At the PET-OMat-S (machine-learned potential) level, NaCd₁₃ (Fm3̄c) shows a formation energy of -0.02 eV/atom.
At the PBE+U level, In2CrO3 (Pnma) shows a formation energy of -1.70 eV/atom.
At the LDA level, 3R-CaGe2 (R-3m) (remark: doubtful: it includes the strain energy of another functional's geometry) shows a formation energy of -0.55 eV/atom.
At the WC level, ordered MgGe₀.₅Si₀.₅O₃ (Cc) (remark: doubtful: it includes the strain energy of another functional's geometry) shows a formation energy of -2.53 eV/atom.
According to r2SCAN, Hf₈Mo₄CN₃ (P3̄m1) has a formation energy of -0.67 eV/atom.
According to PBE+U, Na₆FeO₄ (P6₃mc) has a formation energy of -1.44 eV/atom.
At the PET-OMAD-S (machine-learned potential) level, a two-dimensional (2D) nanosheet of NbWReS₆ shows a formation energy of -0.89 eV/atom.
At the r2SCAN level, CdBiS₂Br (C2/m) shows a formation energy of -0.75 eV/atom.
According to PBE, Pb₂ScTaS₆ (Pmma) has a formation energy of -0.94 eV/atom.
According to PBE, Zn3SSeTe (P3m1) has a formation energy of -0.62 eV/atom.
At the PBEsol level, a two-dimensional (2D) nanosheet of BiSbI₆ shows a formation energy of -0.63 eV/atom.
According to PBE, Ge2ZrTiO6 (P4mm) has a formation energy of -2.22 eV/atom.
According to RPBE, Li3SbO4 (Pmn21) has a formation energy of -1.66 eV/atom.
At the PBE level, ordered Ge₀.₇₅Si₀.₂₅ (P4̄m2) shows a formation energy of 0.02 eV/atom.
According to PET-OMat-S (machine-learned potential), ordered Zr₀.₇₅Ti₀.₂₅Ga₀.₂₅Al₀.₇₅ (Pm) has a formation energy of -0.44 eV/atom.
According to SevenNet-l3i5 (machine-learned potential), ordered In₀.₆Ga₀.₂Al₀.₂P (Cm) has a formation energy of -0.34 eV/atom.
At the PBEsol level, ordered Ge₀.₅Sn₀.₅O₂ (F4̄3m) shows a formation energy of -1.36 eV/atom.
At the LDA level, NiP₂SnSe₆ (C2) (remark: doubtful: it includes the strain energy of another functional's geometry) shows a formation energy of -0.11 eV/atom.
At the PET-MAD-S 1.6 (machine-learned potential) level, TiRuCN (R3m) shows a formation energy of -0.59 eV/atom.
At the PBEsol level, GaVC2 (P63mc) shows a formation energy of 0.40 eV/atom.
According to r2SCAN, Ba₂BiTaO₆ (P4/mmm) (remark: doubtful: it includes the strain energy of another functional's geometry) has a formation energy of -2.62 eV/atom.
According to PBEsol, cubic SrMoO3 (Pm-3m) has a formation energy of -2.50 eV/atom. When it is measured, the formation enthalpy is -306 kcal/mol (298 K).
At the revTPSS level, ordered TiSi₀.₅Ge₀.₅ (Pmmm) (remark: doubtful: it includes the strain energy of another functional's geometry) shows a formation energy of -0.62 eV/atom.
At the PET-OMat-S (machine-learned potential) level, w-InN (remark: doubtful: it includes the strain energy of another functional's geometry) shows a formation energy of 0.03 eV/atom. As measured, InN (P63mc) has a formation enthalpy of -17 kJ/mol (298 K, Barin thermochemical tables).